| crystal | space group | system | experiment | theory | remark | magnetic moment [μB/atom] |
|---|---|---|---|---|---|---|
| CrNi2Al3 | P4/mmm, tetragonal | (001)-plane biaxial strain: +2% | - | r2SCAN | not the ground state | 0.00 |
| ScMnPb | P4/nmm, tetragonal | - | - | LDA | - | 0.70 |
| Sr2CoSbO6 | I4/m | on the lattice of Sr2CoBiO6 | - | r2SCAN | - | 0.40 |
| MnAu5 | Cmmm | - | - | LDA | - | 0.71 |
| Sn2MnSe3S3 | Cm, monoclinic | (001)-plane biaxial strain: +1.5% | - | LDA | - | 0.33 |
| NiSbO2 | C222_1, orthorhombic | ferromagnetic (001) sheets with alternating magnetization | - | PBEsol | - | 0.00 |
| Sr2CoWO6 | Fm-3m, cubic | - | - | WC | - | 0.30 |
| Co4NiAg3 | R-3m | - | - | PBEsol | - | 0.94 |
| ZrMn2Pd9 | P4/mmm, tetragonal | -1.2% strain applied along the [100] axis | - | PBEsol | - | 0.71 |
| MgFePd6 | Cmcm, orthorhombic | - | - | PBEsol | - | 0.55 |
| Ba2ReNiO6 | Fm-3m, cubic | keeping the Ba2UNiO6 lattice | unstrained Ba2ReNiO6 (Fm-3m): saturation moment per atom = 0.1 μB | HSE06 | - | 0.30 |
| CaUSi4 | Pmma, orthorhombic | - | - | PBEsol | not the ground state | 0.23 |
| La3Mn2O7 | I4/mmm, tetragonal | - | - | PBEsol | - | 0.54 |
| B2 MnPd | - | (001)-plane biaxial strain: +2.4% | - | PBEsol | not the ground state | 2.21 |
| ZrFeSb | P6_3mc, hexagonal | - | - | SCAN+rVV10 | - | 0.48 |
| HfTi2Cr2N5 | R3m, rhombohedral | (0001)-plane biaxial strain: +2.4% | - | LDA | - | 0.52 |
| NiAgB2Cl8 | P-3m1, trigonal | - | - | LDA+U | - | 0.08 |
| MnFeCoNi | Pmm2, orthorhombic | keeping the MnFePtNi lattice | unstrained MnFeCoNi (fcc, Fm-3m): saturation moment per atom = 0.19 μB (as-cast, not at 0 K) | MS2 | - | 0.32 |
| VSn2PtSe8 | P3m1, trigonal | -1.6% strain applied along the [0001] axis | - | HSEsol | - | 0.09 |
| BaLaMn2S5 | P4/mmm | -0.75% biaxial strain in the (001) plane | - | r2SCAN | - | 1.00 |
| IrTl2SbO8 | Cmmm | - | - | AM05 | - | 0.11 |
| Ta4TiNbFe2 | P4/mmm, tetragonal | - | - | r²SCAN+SOC | - | 0.13 |
| SbCr2AlO6 | R3, rhombohedral | - | - | HSE06 | - | 0.60 |
| Mn2Fe3In4 | P-3m1, trigonal | external pressure of 12 GPa | - | HSE06 | - | 1.75 |